Mg2STe (P3m1) (at 4 GPa) was studied in r2SCAN (remark: without LO-TO splitting), where its highest-frequency Γ mode without LO–TO splitting equals 384 cm^-1.

Within HSE06+D3, CBrN (Pmmn) (at 8 GPa) (remark: without LO-TO splitting) is found to have a highest-frequency Γ mode without LO–TO splitting of 2354 cm^-1. Measurements on CBrN (Pmmn) at ambient pressure find a highest zone-centre phonon of 2190 cm⁻¹ (polycrystal, 78 K, Raman).

Within MACE-MPA-0 (machine-learned potential), CuAlSe2 (P42/m) (remark: without LO-TO splitting) is found to have a highest-frequency Γ mode without LO–TO splitting of 392 cm^-1.

V4Rh4Ga2BiSb (I-4) was studied in r2SCAN (remark: without LO-TO splitting), where its highest-frequency Γ mode without LO–TO splitting equals 276 cm^-1.

Within PBEsol, Ag2CuAsTe4 (I-4) (+2% biaxial strain in the (110) plane, other dimensions held) (remark: without LO-TO splitting) is found to have a highest-frequency Γ mode without LO–TO splitting of 178 cm^-1.

Within HSE12s, CaZnP (C2/m) (+3% axial strain in the [010] direction) (remark: without LO-TO splitting) is found to have a highest-frequency Γ mode without LO–TO splitting of 286 cm^-1.

PtPb2 (Fm-3m) was studied in r2SCAN (remark: without LO-TO splitting), where its highest-frequency Γ mode without LO–TO splitting equals 100 cm^-1.

Within r2SCAN, RaAuOF (P4/nmm) (remark: without LO-TO splitting) is found to have a highest-frequency Γ mode without LO–TO splitting of 340 cm^-1.

Sc2AlSiGe (Imm2) was studied in HSE06 (remark: without LO-TO splitting), where its highest-frequency Γ mode without LO–TO splitting equals 389 cm^-1.

Within HSE06, Co2NiAl3 (P4/mmm) (on the lattice of Co2PtAl3) (remark: without LO-TO splitting) is found to have a highest-frequency Γ mode without LO–TO splitting of 360 cm^-1.

Within r2SCAN, Ba2CaZn3O3S3 (R3) ((0001) in-plane biaxial strain of -4.5%) (remark: without LO-TO splitting) is found to have a highest-frequency Γ mode without LO–TO splitting of 559 cm^-1.

B3 beryllium telluride (+6.75% shear, axes [110] and [001]) was studied in r2SCAN (remark: without LO-TO splitting), where its highest-frequency Γ mode without LO–TO splitting equals 479 cm^-1. When BeTe (F-43m) is measured, the highest zone-centre phonon is 461 cm⁻¹ (film, Raman scattering).

Al4SeS3 (Cm) (using the Ga4SeS3 cell parameters) was studied in HSE06+D3(BJ) (remark: without LO-TO splitting), where its highest-frequency Γ mode without LO–TO splitting equals 505 cm^-1.

Within r2SCAN, MgCdZn2S4 (R3m) (-3.6% uniaxial deformation along [11-20], cell otherwise fixed) (remark: without LO-TO splitting) is found to have a highest-frequency Γ mode without LO–TO splitting of 402 cm^-1.

NbMo5 (Cmmm) was studied in HSE06 (remark: without LO-TO splitting), where its highest-frequency Γ mode without LO–TO splitting equals 278 cm^-1.

Within PET-OMAD-S (machine-learned potential), RbInS2 (I-4m2) (remark: without LO-TO splitting) is found to have a highest-frequency Γ mode without LO–TO splitting of 292 cm^-1.

Within HSE06, ZnAl2Se4 (zinc aluminum selenide) (I-42m) ((110) in-plane biaxial strain of +2%) (remark: without LO-TO splitting) is found to have a highest-frequency Γ mode without LO–TO splitting of 406 cm^-1.

MgAl2SnO6 (R3) (+0.5% biaxial strain in the (0001) plane) was studied in PBEsol (remark: without LO-TO splitting), where its highest-frequency Γ mode without LO–TO splitting equals 681 cm^-1.

Within optB88-vdW, WC (Fm-3m) (on the lattice of TiC) (remark: without LO-TO splitting) is found to have a highest-frequency Γ mode without LO–TO splitting of 436 cm^-1.

Within rVV10, Mo2TiS3Se3 (P3m1) (using the Hf2TiS3Se3 cell parameters) (remark: without LO-TO splitting) is found to have a highest-frequency Γ mode without LO–TO splitting of 299 cm^-1.

Within SevenNet-l3i5 (machine-learned potential), MnPtNi4 (Cmmm) (-0.75% uniaxial strain along [100]) (remark: without LO-TO splitting) is found to have a highest-frequency Γ mode without LO–TO splitting of 244 cm^-1.

Within r²SCAN+D3(BJ), cinnabar-type mercury monoxide (remark: without LO-TO splitting) is found to have a highest-frequency Γ mode without LO–TO splitting of 575 cm^-1.

Within SevenNet-l3i5 (machine-learned potential), SrPd2Al3 (P6/mmm) (on the lattice of SrCu2Al3) (remark: without LO-TO splitting) is found to have a highest-frequency Γ mode without LO–TO splitting of 368 cm^-1.

LiSrZnF6 (P312) (+1.5% (0001) biaxial strain, out-of-plane dimension fixed) was studied in WC (remark: without LO-TO splitting), where its highest-frequency Γ mode without LO–TO splitting equals 436 cm^-1.

Within rev-vdW-DF2, BaAl2Cd2 (I4/mmm) (remark: without LO-TO splitting) is found to have a highest-frequency Γ mode without LO–TO splitting of 194 cm^-1.

Within PBEsol, Ga2TaNbO8 (P2) (remark: without LO-TO splitting) is found to have a highest-frequency Γ mode without LO–TO splitting of 814 cm^-1.

Zr3VO (Pm-3m) was studied in HSE06 (remark: without LO-TO splitting), where its highest-frequency Γ mode without LO–TO splitting equals 533 cm^-1.

Within r2SCAN, NaYLuF7 (Amm2) (remark: without LO-TO splitting) is found to have a highest-frequency Γ mode without LO–TO splitting of 534 cm^-1.

Within PBEsol, NaPS2 (C2/c) (remark: without LO-TO splitting) is found to have a highest-frequency Γ mode without LO–TO splitting of 466 cm^-1.

NiCu3 (Pmmm) was studied in r2SCAN (remark: without LO-TO splitting), where its highest-frequency Γ mode without LO–TO splitting equals 273 cm^-1.

HfZrGe2O8 (I-4m2) was studied in PBEsol (remark: without LO-TO splitting), where its highest-frequency Γ mode without LO–TO splitting equals 887 cm^-1.

NaCuAl2Se4 (I-4) was studied in PBEsol (remark: without LO-TO splitting), where its highest-frequency Γ mode without LO–TO splitting equals 361 cm^-1.